DFT results

HSE06 hybrid DFT predicts that a (11-20)-oriented surface of Th₂N₂S (space group P-3m1) (8.0 Å film) has a surface energy of 1.26 J/m2.
HSE06 hybrid DFT gives TmNaS₂O₈ (space group P2₁/m) a largest spin moment on one atom of 1.956 μB.
r2SCAN meta-GGA predicts that a (110)-oriented surface of Ni₄ScMg₃ (space group P4/mmm) (10.9 Å film) has a surface energy of 1.38 J/m2.
r2SCAN0 gives Sn substituting for vanadium (site 2 of 2) in MoV₂HfO₁₀ (space group Pmn2₁) (1 in 4) (remark: doubtful) a calculated widest gap near the Fermi level of 3.554 eV.
GGA-PBEsol predicts that the neutral Mo vacancy in MoMnP₂ (space group P6₃/mmc) (32-atom cell) has a density of states within about 0.4 eV of the Fermi level of 0.595 states/eV per atom, a spin polarisation near the Fermi level of -12.54 %, a net spin moment of the cell of 10.8 μB and a largest spin moment on one atom of 1.571 μB.
r2SCAN meta-GGA gives a (101)-oriented surface of Sc₅Si₃ (space group I4/mcm) (7.1 Å film) a surface energy of 1.36 J/m2.
r2SCAN meta-GGA gives neutral O in an interstitial position in AlCuPdY₃Mg₃ (space group P3) (27-atom cell, from the pure elements) a formation energy of -4.79 eV.
GGA-PBEsol gives Mg₄RbCs₃P₄ (space group I4mm) a hole mass (harmonic mean over directions) of 0.788 m_e and an energy of mixing from CsMgP and RbMgP in the P4/nmm structure of 2.448 meV/atom.
DFT-LDA predicts that a (11-20)-oriented surface of Ag₂Au₂Mg₃ (space group R-3m) (9.2 Å film) has a calculated band gap of 0.00 eV.
HSE06 hybrid DFT gives Sn substituting for Sb (next to 2 Au and 3 Se) in AuSb3Se3 (space group P21/m) (1 in 12) a substitution energy of -0.28 eV.
r2SCAN meta-GGA gives Re substituting for Al in RuAl2 (space group I4/mmm) (1 in 18) a substitution energy of 2.30 eV.
r2SCAN meta-GGA predicts that Au substituting for Pt (site 1 of 4) in In₃Pt₇ (space group P-1) (1 in 21) has a lattice constant a of 4.074 Å, a lattice constant b of 5.738 Å, a lattice constant c of 7.573 Å, a mean distance from the doped site to its 12 nearest neighbours of 2.872 Å and a change in volume per atom of 0.499 %.
PET-MAD-S 1.6 (machine-learned potential) predicts that Ga substituting for Rh in Ti2Rh (space group I4/mmm) (1 in 9) has a substitution energy of 1.26 eV.
PET-OMAD-S (machine-learned potential) predicts that RhRu₅Ta₆ (space group C2/m) has a volume of 15.5 Å³/atom.
GGA-PBEsol predicts that Co₄Ir₂AlTi (space group Pmm2) has a volume of 12.0 Å³/atom.
HSE03 gives AgPt₈ (space group I4/mmm) a density of states within about 0.4 eV of the Fermi level of 0.864 states/eV per atom.
r2SCAN meta-GGA predicts that MgLa3Pt2AuIn2 (space group Amm2) has a density of states within about 0.4 eV of the Fermi level of 0.609 states/eV per atom.
r2SCAN+SOC predicts that P substituting for As (next to 4 Ti) in Fe₂Ti₂Ba₂As₄O (space group Fmmm) (1 in 12) has a density of states within about 0.4 eV of the Fermi level of 0.613 states/eV per atom.
GGA-PBEsol gives SnNiMn (space group F-43m) a bulk modulus of 112 GPa.
GGA-PBEsol gives the neutral Ga vacancy in GaCd₂LiS₄ (space group I-42m) (32-atom cell) (remark: doubtful: the moment doesn't fit the electron count, so bands are partly filled on this k-mesh) a calculated widest gap near the Fermi level of 1.636 eV and a calculated gap between filled and empty levels of 0.000 eV.
HISS predicts that the neutral Au vacancy (site 4 of 4) in Sn₅Cu₂AgAu₄ (space group P3m1) (36-atom cell) has a density of states within about 0.4 eV of the Fermi level of 0.308 states/eV per atom.
HSE06 hybrid DFT predicts that Zn₄AgSr₅ (space group P4/mmm) has a calculated band gap of 0.00 eV.
r2SCAN meta-GGA gives Ce substituting for La in LaPd7 (space group Fm-3m) (1 in 4) a density of states within about 0.4 eV of the Fermi level of 0.991 states/eV per atom.
GGA-PBEsol gives LiKSe (space group P4/nmm) a volume of 23.8 Å³/atom. When it is measured, the volume is 24.62 Å³/atom (diffraction).
r2SCAN+SOC predicts that In₂Ag₃Au (space group P3m1) has a density of states within about 0.4 eV of the Fermi level of 0.307 states/eV per atom.
vdW-DF-C09 gives HfP₂O₆Cl₂ (space group P-3m1) (remark: doubtful: it relaxed to a cell whose proportions differ from the given one's by over 8%) a formation energy of -2.47 eV/atom.
HSE06 hybrid DFT predicts that GaIr₂Ca₂ (space group Immm) has a calculated band gap of 0.00 eV.
HSE06 hybrid DFT gives a (11-20)-oriented surface of GaNiPtSc (space group P-6m2) (8.3 Å film) a work function of 4.28 eV.
r2SCAN+rVV10 gives a (11-20)-oriented surface of AlGaP₂ (space group R-3m) (7.7 Å film) an ionization energy of 5.38 eV.
r2SCAN meta-GGA predicts that La4Te2SeS (space group P2/m) has a density of states within about 0.4 eV of the Fermi level of 0.506 states/eV per atom, a shear modulus (Hill average) of 32.57 GPa, a Young's modulus (Hill average) of 83.80 GPa, a Poisson's ratio (Hill average) of 0.286, a longitudinal speed of sound in a polycrystal of 4.168 km/s and a transverse speed of sound in a polycrystal of 2.280 km/s.
optB88-vdW predicts that Pd substituting for Si (site 6 of 8) in 24R-carborundum (12.5% Pd) (remark: doubtful) has a net spin moment of the cell of 0.272 μB and a largest spin moment on one atom of 0.121 μB.
GGA-PBEsol predicts that PbZnSi (space group F-43m) has an energy of mixing from Zn2Si and Pb2Si in the Fm-3m structure of 162.6 meV/atom.